Calculations on SnSeTe (C2/m) (+0.5% biaxial strain in the (100) plane) with GGA-PBEsol yield a lattice constant a of 12.99 Å, a lattice constant b of 4.079 Å, a lattice constant c of 7.120 Å, a density of 6.562 g/cm³, a mean distance to the nearest neighbour of 2.852 Å and a shortest distance from Te to its first shell of neighbours of 2.965 Å. Calculations on AmO2 (I41/amd, tetragonal) with GGA-PBEsol yield a volume of 16.6 Å³ per atom. In the lab, AmO2 (Fm-3m) shows a volume of 12.95 Å³/atom (diffraction). With GGA-PBEsol, we obtain for Cd3SnS3Te (Amm2, orthorhombic) a reflectance at 589 nm of 35.33 %, a refractive index at 589 nm of 3.319, an extinction coefficient at 589 nm of 1.368, a refractive index at 193 nm of 1.179 and an extinction coefficient at 193 nm of 1.857. Calculations on FePd (R-3m, rhombohedral) with GGA-PBEsol yield a density of 10.13 g/cm³, a mean distance to the nearest neighbour of 2.644 Å, a lattice constant a of 2.675 Å, a lattice constant c of 12.88 Å and a shortest distance from Pd to another atom of 2.644 Å. Calculations on ordered ScHf0.5Zr1.5Zn3 (I4mm, tetragonal) ((001) in-plane biaxial strain of +1%) with PET-OMat-S (machine-learned potential) yield a volume of 18.6 Å³ per atom. Calculations on SrAlBi2 (P4/mmm, tetragonal) with PET-OMAD-S (machine-learned potential) yield a shear modulus (Hill average) of 19.57 GPa, a Young's modulus (Hill average) of 51.12 GPa, an elastic constant C11 of 66.60 GPa, an elastic constant C12 of 36.93 GPa, an elastic constant C13 of 33.52 GPa and an elastic constant C33 of 56.96 GPa. With GGA-PBEsol, we obtain for Ni4Ag3In3 (P2/m, monoclinic) (remark: without LO-TO splitting) a highest zone-center phonon frequency of 238 cm⁻¹. With PET-MAD-S 1.6+D3(BJ) (machine-learned potential), we obtain for AtIBr2 (Cmc21) (remark: doubtful: it relaxed to a cell whose proportions differ from the given one's by over 8%) a bulk modulus of 7 GPa. With SG4, we obtain for Sn8Ge3C5 (Pm, monoclinic) (remark: doubtful: it includes the strain energy of another functional's geometry) a formation energy of 0.60 eV per atom. With SevenNet-l3i5 (machine-learned potential), we obtain for EuCo4P3 (P4/mmm, tetragonal) ((001) in-plane biaxial strain of +2%) a volume of 14.2 Å³ per atom. Calculations on CsYbBr3 (Pm-3m, cubic) with r2SCAN+SOC yield a volume of 36.0 Å³ per atom. Calculations on GdAgAl4Ge2 (R-3m) with SevenNet-l3i5 (machine-learned potential) (remark: without LO-TO splitting) yield a highest zone-center phonon frequency of 261 cm⁻¹. With SevenNet-0 (machine-learned potential), we obtain for BaMgAg2Ta2O8 (P-3) an elastic constant C44 of 21.12 GPa, a Poisson's ratio (Hill average) of 0.393, a longitudinal speed of sound in a polycrystal of 3.798 km/s, a transverse speed of sound in a polycrystal of 1.595 km/s and an elastic Debye temperature of 216.0 K. With GFN1-xTB (tight binding), we obtain for TaW3SSe7 (P3m1, trigonal) a volume of 18.4 Å³ per atom. Calculations on Zr2HgAl (P4/mmm, tetragonal) with SOGGA yield a formation energy of -0.42 eV per atom. Calculations on Ti2InGe (P4/mmm, tetragonal) with MS1 yield a density of states within about 0.2 eV of the Fermi level of 0.452 states/eV per atom and a mean Fermi velocity of 4.143 10⁵ m/s. Calculations on rutile VO2 (P42/mnm) (+1.5% uniaxial strain along [110]) with LDA yield a calculated band gap of 0.00 eV. Experiment gives unstrained VO2 (monoclinic M1, P21/c) a band gap of 0.7 eV (approximate, insulating phase below 68 C). With optB86b-vdW, we obtain for V7Cu (I4/mmm, tetragonal) a density of states within about 0.2 eV of the Fermi level of 1.244 states/eV per atom. Calculations on CrB-type VB (Cmcm, orthorhombic) ([100] axis strained uniaxially by -1.5%) with SCAN+rVV10 yield a density of states within about 0.2 eV of the Fermi level of 0.282 states/eV per atom, a mean Fermi velocity of 4.286 10⁵ m/s, an energy relative to the unstrained cell of 3.491 meV/atom and a uniaxial stress, positive in tension of -7.727 GPa. With TASK, we obtain for ordered In0.25Ga0.5Al0.25As (I-4, tetragonal) a calculated band gap of 1.75 eV. Calculations on ordered CdS0.2Se0.2Te0.6 (Cm, monoclinic) ((001) in-plane biaxial strain of +1.5%) with HSE yield a lattice constant a of 23.72 Å, a lattice constant b of 4.551 Å, a lattice constant c of 6.181 Å, a density of 5.455 g/cm³, a mean distance to the nearest neighbour of 2.701 Å and a shortest distance from Cd to its first shell of neighbours of 2.573 Å. Calculations on InS (Pnnm, orthorhombic) with GGA-PBEsol (remark: doubtful: it relaxed to a cell whose proportions differ from the given one's by over 8%) yield a calculated smallest direct gap of 1.461 eV. Measurements on it find a smallest direct gap of 2.58 eV (orthorhombic, single crystal, 10 K, optical absorption). With GGA-PBEsol, we obtain for ordered InP0.5As0.5 (Pm, monoclinic) ((001) in-plane biaxial strain of +0.8%) an energy relative to the unstrained cell of 1.136 meV/atom and a mean in-plane stress, positive in tension of 0.825 GPa. With HSE06+D3, we obtain for monoclinic benzene (C6H6) ((001) in-plane biaxial strain of -1.5%) a calculated smallest direct gap of 5.482 eV, an energy relative to the unstrained cell of 0.334 meV/atom and a mean in-plane stress, positive in tension of -0.186 GPa. With DSH, we obtain for Ba2SiS4 (Ama2) (on the lattice of Sr2SiS4) a calculated smallest direct gap of 4.765 eV. With MACE-MPA-0 (machine-learned potential), we obtain for BaSr2S3 (C2/c, monoclinic) a transverse speed of sound in a polycrystal of 2.784 km/s and an elastic Debye temperature of 295.8 K. With r2SCAN+SOC, we obtain for LiCu8 (I4/mmm, tetragonal) a formation energy of 0.00 eV per atom. With HSE, we obtain for NaLaIn2I6 (R3) a formation energy of -1.25 eV per atom. With SevenNet-l3i5+D3(BJ) (machine-learned potential), we obtain for Ti3Si4C7 (R3m, rhombohedral) ((0001) in-plane biaxial strain of +2.4%) a volume of 11.7 Å³ per atom. With DSH, we obtain for C5H4Br2OS2 (C2/c, monoclinic) a calculated band gap of 4.76 eV. With r²SCAN, we obtain for CrGa2Sb2 (Ibam) a density of states within about 0.2 eV of the Fermi level of 0.138 states/eV per atom, a spin polarisation near the Fermi level of -9.69 % and a largest spin moment on one atom of 2.275 μB. When CrGa2Sb2 (orthorhombic Iba2) is measured, the ordered moment is 1.5 μB (ceramic, for Cr, SQUID magnetometry). Calculations on Zr6Ge2N (P-31m, trigonal) ((11-20) in-plane biaxial strain of +2%) with HISS yield a density of states within about 0.2 eV of the Fermi level of 0.565 states/eV per atom, an energy relative to the unstrained cell of 7.001 meV/atom and a mean in-plane stress, positive in tension of 2.912 GPa.